Calculated properties

Compound  Space group  Functional  Volume [Å³/atom]  experiment
Sr6TiO8  No. 225  PET-OMAD-S (machine-learned potential)  16.4  -
Sr2LuAsO6  No. 225  AM05  12.8  -
CoPt4Zn  No. 123  MACE-MPA-0 (machine-learned potential)  14.6  -
SrNiGaGe2  I4mm  DFT-PBEsol  18.6  -
4H-SnS2  -  PBEsol+D3  21.8  -
Cs2NaTa3O9  No. 164  DFT (LDA)  13.0  -
ordered Sc2TiMg0.5Zn0.5N  No. 139  DFT (r2SCAN)  16.3  -
NiAs-type IrSn  -  optB88-vdW  20.2  volume = 19.05 Å³/atom (diffraction)